Simulation summary

At the HSE06 hybrid DFT level, BeCuRbTe2 [No. 119] shows a calculated smallest valence-to-conduction band separation at the same k-point of 2.30 eV and a calculated band gap including spin-orbit coupling of 2.01 eV.

According to HSE06 hybrid DFT, As2CdN2Th2Zn [No. 49] has a calculated smallest valence-to-conduction band separation at the same k-point of 1.36 eV and a calculated band gap including spin-orbit coupling of 1.24 eV.

According to r2SCAN+rVV10, CsSSe2Sn [No. 2] has a calculated smallest valence-to-conduction band separation at the same k-point of 1.75 eV.

According to HSE06 hybrid DFT, Bi2Mg8Te5 [No. 119] has a calculated smallest valence-to-conduction band separation at the same k-point of 1.55 eV and a calculated band gap including spin-orbit coupling of 0.98 eV.

At the HSE06 hybrid DFT level, calcium orthoplumbate (Ca2PbO4) [No. 55] shows a calculated smallest valence-to-conduction band separation at the same k-point of 3.03 eV.

At the HSE06 hybrid DFT level, La4O10 [No. 12] shows a calculated smallest valence-to-conduction band separation at the same k-point of 2.16 eV.

According to HSE06 hybrid DFT, double perovskite Ba2CdO6W has a calculated smallest valence-to-conduction band separation at the same k-point of 4.74 eV and a calculated band gap including spin-orbit coupling of 4.45 eV.

According to HSE06 hybrid DFT, BaLi2Se4Ti [No. 121] has a calculated smallest valence-to-conduction band separation at the same k-point of 2.53 eV and a calculated band gap including spin-orbit coupling of 2.51 eV.

At the HSE06 hybrid DFT level, CdCu2SSnTe3 [No. 8] shows a calculated smallest valence-to-conduction band separation at the same k-point of 0.73 eV.

According to HSE06 hybrid DFT, GaCH3Te [No. 149] has a calculated smallest valence-to-conduction band separation at the same k-point of 2.68 eV.

According to HSE06+D3, O12SW3 [No. 14] has a calculated smallest valence-to-conduction band separation at the same k-point of 2.50 eV, a calculated band gap including spin-orbit coupling of 2.42 eV, a mass per unit volume of 6.32 g/cm³ and a decomposition energy ΔE_d (compound minus competing phases) of 27 meV/atom.

According to HSE06 hybrid DFT, Ac4PoTe5 [No. 14] has a calculated smallest valence-to-conduction band separation at the same k-point of 0.91 eV.

According to HSE06 hybrid DFT, YInSe2 [R-3m] has a calculated smallest valence-to-conduction band separation at the same k-point of 2.06 eV and a calculated band gap including spin-orbit coupling of 1.15 eV.

At the HSE06 hybrid DFT level, Ce4CuO9 [No. 69] shows a calculated smallest valence-to-conduction band separation at the same k-point of 2.70 eV.

At the HSE06 hybrid DFT level, Hf5Mo3O19 [No. 2] shows a calculated smallest valence-to-conduction band separation at the same k-point of 3.16 eV.

At the HSE06 hybrid DFT level, CsLiAl4Sb2Te4 [I-4m2] shows a calculated smallest valence-to-conduction band separation at the same k-point of 1.78 eV and a calculated band gap including spin-orbit coupling of 1.59 eV.

Measurements on Ga2GeN4Zn (alloy, P63mc) find a band gap of 3.02 eV. At the HSE06 hybrid DFT level, Ga2GeN4Zn [No. 31] shows a calculated smallest valence-to-conduction band separation at the same k-point of 3.24 eV, a calculated band gap including spin-orbit coupling of 3.24 eV, a mass per unit volume of 6.09 g/cm³ and a decomposition energy ΔE_d (compound minus competing phases) of -1 meV/atom.

According to HSE06 hybrid DFT, AsCaNZn2 [No. 63] has a calculated smallest valence-to-conduction band separation at the same k-point of 0.89 eV.

At the HSE06 hybrid DFT level, As2Li2MgNi [No. 122] shows a calculated smallest valence-to-conduction band separation at the same k-point of 1.25 eV.

At the HSE06 hybrid DFT level, Bi3Sb2Br5F10 [C2/m] shows a calculated smallest valence-to-conduction band separation at the same k-point of 4.36 eV and a calculated band gap including spin-orbit coupling of 3.53 eV.

According to HSE06 hybrid DFT, Cd3Zn5O8 [Pmc21] has a calculated smallest valence-to-conduction band separation at the same k-point of 1.81 eV, a calculated band gap including spin-orbit coupling of 1.79 eV, a mass per unit volume of 6.14 g/cm³ and a decomposition energy ΔE_d (compound minus competing phases) of 12 meV/atom.

According to HSE06 hybrid DFT, BiCu3O4Pb [No. 13] has a calculated smallest valence-to-conduction band separation at the same k-point of 1.67 eV, a calculated band gap including spin-orbit coupling of 1.59 eV, a mass per unit volume of 7.36 g/cm³ and a decomposition energy ΔE_d (compound minus competing phases) of 56 meV/atom.

At the HSE06 hybrid DFT level, AlCaNdO4 [No. 65] (remark: 4f levels left out) shows a calculated smallest valence-to-conduction band separation at the same k-point of 4.77 eV and a calculated band gap including spin-orbit coupling of 4.76 eV.

At the HSE06 hybrid DFT level, Al2WO6 [P42/mnm] shows a calculated smallest valence-to-conduction band separation at the same k-point of 3.14 eV, a calculated band gap including spin-orbit coupling of 3.13 eV, a mass per unit volume of 6.43 g/cm³ and a decomposition energy ΔE_d (compound minus competing phases) of 42 meV/atom.